Simulation summary

compound & symmetry & system & functional & remark & volume [Å³ per atom] & expt. \\
\hline
CaCu2O8Sb2Sr2 & I4/mmm, no. 139 & - & PBE+D3(BJ) & - & 14 & - \\
SnGe3S2Se2 & Pm & +0.8% biaxial strain in the (001) plane & rVV10 & - & 25 & - \\
ordered Hf0.8Zr0.2N & I4/m, no. 87 & - & DFT (PBEsol) & - & 11 & - \\
WMoCSi & Pmm2 & +1% biaxial strain in the (100) plane & DFT (PBE) & - & 13 & - \\
CP2V4 & P-62m, no. 189 & - & DFT (PBEsol) & - & 12 & - \\
Hg2AsCl & P3m1 & - & DFT (PBE) & doubtful & 32 & - \\
hcp Sn & P63/mmc & - & GFN1-xTB (tight binding) & - & 20 & Sn (I41/amd): volume 27.05 Å³/atom (diffraction) \\
ordered Hf0.5Zr0.5STe0.5Se0.5 & Pm, no. 6 & - & PBE+D3(BJ) & - & 25 & - \\
Ce2SnPbO6 & R3 & +1% biaxial strain in the (0001) plane & DFT (PBEsol) & - & 16 & - \\
FeH2InO4 & Pm, no. 6 & - & DFT (PBEsol) & - & 10 & - \\
NbSSe & R3m, no. 160 & - & GFN1-xTB (tight binding) & - & 17 & - \\
W2SeTe3 & P3m1 & at 4.5 GPa & r2SCAN+D3(BJ) & - & 22 & - \\